Computed values

| compound | space group | case | functional | remark | result | experimental value |
|---|---|---|---|---|---|---|
| Ag3In2Sn | P4/mmm | - | DFT (PBEsol) | - | calculated energy band gap 0.00 eV | - |
| CrSb2 | Pnnm, #58 | - | revPBE | - | net magnetic moment μ 0.67 Bohr magnetons per atom | CrSb2 (I4/mcm): saturation moment per atom = 0.4 μB (saturation moment) |
| 1T-SnSe2 | - | [11-20] axis strained uniaxially by +1.5% | PBE+D3(BJ) | - | energy difference ΔE with respect to the unstrained lattice 1.512 meV/atom; σ (uniaxial, tension positive) 1.248 GPa | - |
| In6Se7 | P21/m | -0.8% uniaxial strain along [010] | DFT (r2SCAN) | - | energy difference ΔE with respect to the unstrained lattice 0.359 meV/atom; σ (uniaxial, tension positive) -0.517 GPa | - |
| MoW2Si6 | C222, #21 | (010) plane strained biaxially by -2% | DFT (PBEsol) | - | longest W bond length in the first coordination shell 2.662 Å; relative change in the (010) interplanar spacing 1.150 % | - |
| ordered AlP0.5As0.5 | P3m1, #156 | (11-20) plane strained biaxially by -1.5% | PBE+D3 | - | cell volume per atom 21.4 Å3/atom | - |
| ReMo2WS8 | Cm, #8 | [010] axis strained uniaxially by -1.5% | GFN1-xTB (tight binding) | doubtful: it relaxed to a cell whose proportions differ from the given one's by over 8% | electronic DOS in a window of about ±0.4 eV centered on the Fermi energy 0.222 states/eV per atom; energy difference ΔE with respect to the unstrained lattice 1.472 meV/atom; σ (uniaxial, tension positive) -1.778 GPa | - |
| AlSc2N3 | C2/m, #12 | - | DFT (PBE) | - | hole conductivity effective mass (directional harmonic mean) 0.400 m₀ | - |
| 2H-SnS2 | P-3m1, #164 | - | DFT (r2SCAN) | doubtful: it includes the strain energy of another functional's geometry | relative energy vs. the Fd-3m polymorph -1.02 meV/atom | - |
| RuBiO3 | R3c, #161 | - | DFT (PBE) | - | crystallographic density D_x 9.626 g cm⁻³; mean nearest-neighbour distance 2.129 Å; a 5.795 Å; cell parameter along the c axis 12.74 Å; Ru-site bond length averaged over the 6 nearest neighbours 2.072 Å | - |
| BeNaAs | P6_3/mmc, #194 | - | revPBE | - | calculated minimum direct band gap 1.315 eV | - |
| PtAu | P-6m2 | - | DFT (LDA) | - | K_0 245 GPa | - |
| W3TiC2 | P6_3/mmc, #194 | - | DFT (PBE) | doubtful: it includes the strain energy of another functional's geometry | formation energy from the elements 0.11 eV/atom | - |
| Al2PtIr | P4/mmm, #123 | +3% biaxial strain parallel to (001), zero out-of-plane strain | DFT (PBE) | - | lowest zone-centre optic mode frequency (negative when imaginary) 35.76 cm^-1 | - |
| Li4BN2Cl | P4/mmm, #123 | - | DFT (PBEsol) | - | elastic stiffness constant C33 2.95 GPa; elastic stiffness constant C44 1.37 GPa; Poisson's ratio (Hill) 0.215 | - |
| wurtzite BP | - | - | DFT (LDA) | - | lowest zone-centre optic mode frequency (negative when imaginary) 213.0 cm^-1; average electronic part of the relative permittivity 9.152 | BP (zincblende, F-43m): electronic permittivity = 8.6 |